NaCl-type AgCl, biaxially strained by +1% in the (001) plane / TASK / electron effective mass: 0.30 m_e [measured: unstrained AgCl (Fm-3m): electron mass 0.43 m_e (polaron)]
InGa$_3$N$_4$ (P3m1), ε_[0001] = -0.8%, uniaxial / PBE / electron effective mass: 0.10 m_e
LaBi$_2$FeO$_6$ (R3), 15 GPa / PBEsol (remark: doubtful) / electron effective mass: 3.98 m_e
Cu2ScGaO4 (P-3m1) / PBE / electron effective mass: 0.48 m_e
HfSn$_3$O$_8$ (Pmmm) / r2SCAN / electron effective mass: 0.22 m_e
Ga$_3$AlN$_4$ (P3m1), biaxially strained by +0.5% in the (0001) plane / PBEsol / electron effective mass: 0.22 m_e
SnSiO$_4$ (Fmmm) / revPBE / electron effective mass: 0.55 m_e
Sn$_3$GeO$_8$ (Pmmm), +0.75% [001]/[010] shear strain / PBE / electron effective mass: 0.16 m_e
YSc$_2$AlN$_4$ (P4/mmm) / r2SCAN / electron effective mass: 0.25 m_e
SrCaZr$_2$O$_6$ (Cmmm) / r2SCAN+rVV10 / electron effective mass: 0.55 m_e
cubic LaAlO3 (Pm-3m), -2% uniaxial strain along [110] / SCAN / electron effective mass: 0.53 m_e
Hf2ZrSnO8 (I-42m) / r2SCAN / electron effective mass: 0.92 m_e
BaPbSn$_2$O$_6$ (P4/mmm) / LDA / electron effective mass: 0.24 m_e
HfZr$_2$SiO$_8$ (Amm2) / r2SCAN / electron effective mass: 0.86 m_e
HfSi$_2$O$_6$ (C222) / BLYP / electron effective mass: 0.57 m_e
Hf$_2$SnSiO$_8$ (I-4m2), biaxially strained by -3% in the (001) plane / LAK / electron effective mass: 0.58 m_e
CuBiSbCl (P3m1), at 0.5 GPa / PBE+D3(BJ) / electron effective mass: 0.29 m_e
zircon-type HfSiO$_4$ / PBE (remark: doubtful) / electron effective mass: 2.90 m_e
YInGa4Al2N8 (Pm), +1.2% uniaxial strain along [100] / LDA / electron effective mass: 0.20 m_e
Ca$_4$PdO$_6$ (R-3c), -3.6% biaxial strain in (0001), no Poisson relaxation / r2SCAN / electron effective mass: 1.66 m_e
Li$_2$ScAlO$_4$ (P-3m1) / PBE / electron effective mass: 0.47 m_e
Pb$_3$Sn$_2$TiO$_9$ (Pm) / PBEsol / electron effective mass: 0.44 m_e
In$_4$Se$_3$S (P3m1) / r2SCAN+D3(BJ) / electron effective mass: 0.13 m_e
WMo3S3Te5 (Cm), +3.6% shear strain between [010] and [001] / rVV10 / electron effective mass: 0.64 m_e
PbSnO$_3$ (Pm-3m), with the lattice vectors of PbTiO$_3$ / vdW-DF-C09 / electron effective mass: 0.28 m_e
Cs$_4$WTeO$_6$ (P3), +6.75% [1-100]/[11-20] shear strain / PBE (remark: doubtful) / electron effective mass: 3.23 m_e
AgBr (Cmcm), with the lattice vectors of InBr / r2SCAN / electron effective mass: 0.26 m_e [measured: unstrained AgBr (Fm-3m): electron mass 0.2818 m_e (cyclotron resonance)]
LuScSi2O7 (C2) / r2SCAN / electron effective mass: 2.17 m_e
cubic Cs3Sb (Fm-3m), -1% uniaxial strain along [110] / PBE / electron effective mass: 0.15 m_e
Sr$_2$ScTaO$_6$ (P4/mmm) / PBE (remark: doubtful) / electron effective mass: 0.45 m_e
In$_5$P$_3$As$_2$ (Cm) / r2SCAN / electron effective mass: 0.05 m_e
Mg$_5$ZnO$_6$ (P2/m) / RPBE / electron effective mass: 0.33 m_e